## MgO2Sr (P4/mmm, tetragonal)
LDA results
atomic volume: 13.4 Å³/atom

## CuIr (P4/mmm, tetragonal)
PBE results
atomic volume: 13.4 Å³/atom

## c-AsB, -1.2% equibiaxial strain in (110)
PBEsol results
atomic volume: 13.4 Å³/atom
experiment: unstrained AsB (F-43m): volume 13.63 Å³/atom (diffraction)

## Li2N2Zr (P-3m1, trigonal), +0.8% equibiaxial strain in (0001)
r2SCAN results
atomic volume: 10.2 Å³/atom

## MgCuO2 (R3m)
PBEsol results
atomic volume: 11.5 Å³/atom

## V (Im-3m), +0.5% biaxial strain in the (001) plane
PBE results
atomic volume: 13.5 Å³/atom
experiment: unstrained V (Im-3m): volume 13.78 Å³/atom (diffraction)

## C2Ru (Pmmn, orthorhombic)
vdW-DF results
remark: doubtful: it relaxed to a cell whose proportions differ from the given one's by over 8%
atomic volume: 10.3 Å³/atom

## Zr2CB (P-3m1)
PET-OMat-S (machine-learned potential) results
atomic volume: 13.8 Å³/atom

## fcc La, -1% equibiaxial strain in (001)
r2SCAN results
atomic volume: 36.4 Å³/atom
experiment: unstrained La (Fm-3m): volume 37.30 Å³/atom (diffraction)

## WCo2Ag (P4/mmm)
MACE-MPA-0 (machine-learned potential) results
atomic volume: 13.4 Å³/atom

## Al2InSb3 (I-4m2, tetragonal)
PBEsol results
atomic volume: 31.0 Å³/atom

## ZrMoC2 (P-6m2)
PBEsol results
atomic volume: 11.2 Å³/atom

## AsMgNa (P4/nmm, tetragonal)
PET-OMAD-S (machine-learned potential) results
atomic volume: 22.8 Å³/atom
experiment: volume 23.18 Å³/atom (diffraction)

## LaO2Rb (R-3m, rhombohedral)
AM05 results
atomic volume: 19.6 Å³/atom
experiment: volume 19.82 Å³/atom (diffraction)

## rutile GeO2 (P42/mnm), -3.6% biaxial strain in the (001) plane
rigid-ion Morse (force field) results
atomic volume: 9.0 Å³/atom
experiment: unstrained GeO2 (P42/mnm): volume 9.23 Å³/atom (diffraction)

## C3NZr4 (Pm-3m, cubic)
PET-OMAD-S (machine-learned potential) results
atomic volume: 12.5 Å³/atom

## B3 AlAs
SCAN results
atomic volume: 22.8 Å³/atom
experiment: volume 22.67 Å³/atom (diffraction)

## O2Ru (P42/mnm, tetragonal), +1% equibiaxial strain in (001)
PBEsol results
atomic volume: 10.4 Å³/atom
experiment: unstrained O2Ru (P42/mnm): volume 10.45 Å³/atom (diffraction)

## AuNb7 (Im-3m, cubic)
PET-OMAD-S (machine-learned potential) results
atomic volume: 17.4 Å³/atom

## Cu2P2Sr (I4/mmm, tetragonal)
r2SCAN results
atomic volume: 16.6 Å³/atom

## BaH2 (Fm-3m)
PBEsol results
remark: doubtful
atomic volume: 20.4 Å³/atom
experiment: BaH2 (Pnma): volume 18.54 Å³/atom (diffraction)

## CuNiSn2 (P-3m1, trigonal)
PBEsol results
atomic volume: 17.4 Å³/atom

## CaP2Zn2 (P-3m1, trigonal)
BLYP results
atomic volume: 20.2 Å³/atom
experiment: volume 19.31 Å³/atom (diffraction)

## GeMgN2 (P3m1, trigonal), -0.75% equibiaxial strain in (0001)
AM05 results
atomic volume: 12.1 Å³/atom

## A15 SiW3 (Pm-3n, cubic)
LDA results
atomic volume: 14.4 Å³/atom

## zinc-blende CSi, -0.5% equibiaxial strain in (001)
PET-MAD-S 1.6 (machine-learned potential) results
atomic volume: 10.3 Å³/atom
experiment: unstrained CSi (F-43m): volume 10.35 Å³/atom (diffraction)

## AlTa3 (P63/mmc, hexagonal)
MACE-MPA-0 (machine-learned potential) results
atomic volume: 17.3 Å³/atom

## Al2Ni (P-3m1, trigonal)
LDA results
atomic volume: 12.9 Å³/atom

## rock-salt BrNa (Fm-3m, cubic)
PET-OMAD-S (machine-learned potential) results
atomic volume: 26.1 Å³/atom
experiment: volume 26.65 Å³/atom (305 K, diffraction)

## FLi (Fm-3m, cubic)
PBEsol results
atomic volume: 8.0 Å³/atom
experiment: volume 8.17 Å³/atom (diffraction)

## rock-salt CaO (Fm-3m, cubic), 16 GPa
rigid-ion Morse (force field) results
atomic volume: 12.3 Å³/atom
experiment: CaO (Fm-3m) at ambient pressure: volume 13.92 Å³/atom (298 K, diffraction)

## F3Ir (R-3c, rhombohedral)
PBE results
atomic volume: 12.8 Å³/atom
experiment: volume 12.13 Å³/atom (diffraction)